Computed values

HfO<sub>8</sub>SiZr<sub>2</sub> (space group I-42m)
functional: HSE03
theoretical band gap: 5.54 eV

Ge<sub>4</sub>PtSe<sub>3</sub>Te<sub>2</sub> (space group R3m)
functional: PET-OMAD-S (machine-learned potential)
remark: without LO-TO splitting
top optical phonon: 213 cm-1

Ga<sub>2</sub>MnZr (space group Cmmm)
functional: PET-OMat-S (machine-learned potential)
lowest optical phonon at the zone centre (negative if imaginary): 81.06 cm⁻¹

SnSiGe2 (space group P3m1)
functional: PET-MAD-S 1.6+D3(BJ) (machine-learned potential)
lowest optical phonon at the zone centre (negative if imaginary): 42.03 cm⁻¹

B<sub>4</sub>FeY (space group Pbam)
functional: DFT-PBE
lattice constant a: 5.888 Å
lattice constant b: 11.39 Å
lattice constant c: 3.375 Å
lab value: a = 5.9, b = 11.41, c = 3.412 Å (polycrystal, powder X-ray diffraction, on the paper's own axes)

Ge<sub>7</sub>Pb (space group I-42m)
functional: DFT-r2SCAN
remark: doubtful: it includes the strain energy of another functional's geometry
energy of formation: 0.10 eV/atom

rock-salt FLi, +1.6% uniaxial strain along [001], other dimensions held
functional: DFT-PBEsol
energy relative to the unstrained cell: 0.646 meV/atom
uniaxial stress, positive in tension: 1.850 GPa

MnCoSb2As2 (space group Pm), at 4 GPa
functional: DFT-PBEsol
theoretical band gap: 0.00 eV

C<sub>5</sub>Ge<sub>3</sub>Sn<sub>4</sub>Ta<sub>4</sub> (space group P3m1)
functional: rev-vdW-DF2
remark: doubtful
lattice constant c: 28.95 Å

CuPtTi<sub>2</sub> (space group P4/mmm)
functional: DFT-PBE
density: 9.625 g/cm³
mean distance to the nearest neighbour: 2.700 Å
lattice constant a: 3.212 Å
lattice constant c: 5.924 Å
mean distance from the Ti site to its 14 nearest neighbours: 2.891 Å

BiBr<sub>9</sub>Cs<sub>3</sub>Sb (space group P3m1), +2.25% shear strain between [11-20] and [1-100]
functional: HSE06@PBE
theoretical smallest direct gap: 2.768 eV

Mg<sub>4</sub>SeTe<sub>3</sub> (space group P-4m2)
functional: DFT-r2SCAN
energy of formation: -1.15 eV/atom

MnCoPt4Al2 (space group R-3m), at 10 GPa
functional: DFT-PBEsol
change in volume: -4.258 %

Cd<sub>2</sub>SSe, isolated sheet
functional: DFT-PBEsol
electron affinity: 4.51 eV

LiAlS2 (space group P3m1)
functional: MACE-MPA-0 (machine-learned potential)
remark: without LO-TO splitting
top optical phonon: 560 cm-1

CuAlCr2S6 (space group R3)
functional: MACE-MPA-0 (machine-learned potential)
bulk modulus: 61 GPa